La1 Pd1 Sn3 (space group I4mm, #107)
functional: r2SCAN
density: 7.76 g/cc
decomposition energy ΔEd (compound minus competing phases): 52 meV per atom
E_coh: 4.21 eV atom⁻¹
electronic density of states at the Fermi level N(EF): 0.25 per eV per atom

Mg5 S4 Se1 (space group I4/m, #87), temperature: 300
functional: r2SCAN+rVV10
highest principal lattice thermal conductivity (LTC) at 300 K from an r2SCAN phonon BTE calculation: 7.82 W/m·K
mean κ_lat at 300 K with no phonon–isotope scattering (r2SCAN phonon BTE): 7.31 W/m·K
four-phonon scattering fraction for heat-carrying modes at 300 K from the Boltzmann transport equation with r2SCAN: 10.1 %
κ-weighted median phonon MFP (r2SCAN, BTE, 300 K): 48.4 nm
κph,a (300 K, r2SCAN BTE): 6.81 W/m·K
κph(300 K) parallel to b from the Peierls–Boltzmann equation at the r²SCAN level: 6.81 W/m·K

Cu1 O1 Rb1 (space group I4/mmm, #139)
functional: PBEsol with ACBN0's U's
mean ACBN0 U_p of the most electronegative anion: 3.4 eV

O1 Te1 Zr1 (space group P4/nmm, #129), carriers: holes
functional: HSE06 without spin-orbit coupling, at 300 K
non-SOC HSE06 hole DOS mass: 2.63 m0

As1 Cd1 P1 (space group Pna2₁, #33), temperature: 300
functional: Boltzmann equation in the hybrid HSE06
average lattice thermal conductivity at 300 K (HSE06): 7.07 W/m·K
min. principal κL (300 K, BTE, HSE06): 6.28 W/m·K
ratio of κL along the most conductive direction to that along the least conductive at 300 K (Boltzmann transport, HSE06): 1.21
average fractional linewidth Γ/ω at T = 300 K from the HSE06 phonon BTE: 1.16 %
off-diagonal fraction κOD/κL at 300 K from phonon Boltzmann transport at the HSE06 level: 0.78 %

La3 S4 (space group I4/mmm, #139)
functional: r2SCAN
shear elastic modulus: 32 GPa
Young's modulus: 82 GPa

La5N4H (space group C2/m)
functional: r2SCAN+rVV10
compression modulus: 99 GPa

Ti2VPd (space group P4/mmm), (102) surface
functional: r2SCAN
surface energy σ: 2.1 J/m2

Bi2 Mn1 O6 Sc1 (space group P1̄, #2)
functional: r2SCAN
largest atom-resolved magnetic moment: 3.28 μ_B
net magnetization: 0.00 T
energy advantage of parallel spin alignment over the best alternative arrangement: -3 meV per magnetic atom

Ca3 O7 Ti2 (space group Cmc2₁, #36)
functional: HSE06
theoretical minimum direct energy gap: 4.11 eV
expt.: band gap 3.94 eV (single crystal, 300 K, optical absorption)

BaSeO4 (space group Pnma), (110) surface
functional: r2SCAN+rVV10
surface energy σ: 0.6 J/m2

phosphorus(021) surface (space group P1̄, #2)
functional: r2SCAN+rVV10
surface energy σ: 0.1 J/m2

LiMgAg4 (space group C2/m)
functional: r2SCAN, intrinsic part, bands filled at 300 K
remark: two meshes differ by 29
collinear spin Hall conductivity from r2SCAN with spins parallel to the spin current: 32 ħ/e S/cm

Au2 Ca1 O4 (space group I4₁/a, #88)
functional: r2SCAN
compression modulus: 114 GPa

Hg1 S4 Zn3 (space group Pmn2₁, #31)
functional: r2SCANh, of the electrons alone, at long wavelengths
linear birefringence: 0.036
RI: 2.384

orthorhombic zinc germanium nitride (space group Pna2₁, #33)
functional: HSE06 with spin-orbit coupling where it matters, over all directions
average electron effective mass: 0.23 m0

Cu2 Ge1 Hg1 Se2 Te2 (space group C2, #5)
functional: r2SCAN
density: 6.53 g/cc
decomposition energy ΔEd (compound minus competing phases): 22 meV per atom
E_coh: 2.93 eV atom⁻¹

Ni4 P2 U1 (space group P4₂/mnm, #136)
functional: r2SCAN
E_f: -0.7 eV atom⁻¹

Se1 Si2 (space group Cmcm, #63), temperature: 300, mass of: Se, mass: 200.6
functional: Boltzmann equation in r2SCAN+rVV10, with Se's mass set to 200.6
remark: without scattering by electrons
κL along b at 300 K (r2SCAN, phonon BTE, modified mass for one element): 1.27 W/m·K
r²SCAN Boltzmann transport lattice thermal conductivity κ_lat along c at 300 K with an artificial mass for one element: 22.55 W/m·K

Ba1 In2 Mg5 (space group Immm, #71)
functional: r2SCAN
average volume per atom: 28 Å³/atom

Ag1 As1 In2 Te2 (space group Cc, #9)
functional: HSE06+D3
E_f: -0.3 eV atom⁻¹

Co5 Ga1 Mn4(101̄4) surface (space group R3̄m, #166)
functional: r2SCAN
WF: 4.1 eV

GdFe2Si2 (space group I4/mmm)
functional: r2SCAN+DMFT at 600 K with a fixed double counting
relative change in resistivity for a tenfold reduction in the assumed scattering rate: 29 %
paramagnetic-state electron thermal conductivity at 600 K from dynamical mean-field theory: 13.2 W/m·K

Cu4 Ga1 Tb1 (space group Cmmm, #65)
functional: r2SCAN
average volume per atom: 15 Å³/atom

Bi2 Br1 S4 Sc1 (space group P2₁/m, #11)
functional: r2SCAN+rVV10
shear elastic modulus: 14 GPa
Young's modulus: 36 GPa

Al1 Ge3 S21 Y9 (space group R3, #146)
functional: r2SCAN, of the electrons alone, at long wavelengths
linear birefringence: 0.047
RI: 2.577

Mg3 Nb6 O11 (space group P3̄m1, #164)
functional: a fit to the RPA's screening (on r2SCAN's bands)
screening parameter μ: 1.41 Å⁻¹

Na1 Rb3 Te2 (space group Pmn2₁, #31), start: r²SCAN, carriers: holes
functional: G0W0@r2SCAN, with spin-orbit coupling where it matters, averaged at 300 K, over all directions
⟨mh*⟩ (G₀W₀): 4.52 m0

Mg1 N4 Ti3 (space group Pm3̄m, #221), spin-orbit: if heavy
functional: anisotropic Eliashberg theory in r2SCAN
anisotropic Eliashberg Tc with the r2SCAN functional (incl. SOC correction, if any): 4.7 K

Pd6 Sn4 Sr1(0001) surface (space group P6̄m2, #187)
functional: r2SCAN+rVV10
surface energy σ: 1.2 J/m2

Ca2 Nb1 O6 Y1 (space group P2₁/c, #14)
functional: r2SCANh, of the electrons alone, at long wavelengths
linear birefringence: 0.026
RI: 2.017

Ba2In2O5 (space group Ima2)
functional: G0W0@r2SCAN, with spin-orbit coupling where it matters, averaged at 300 K, over all directions
G0W0 avg. electron mass m*: 0.27 m0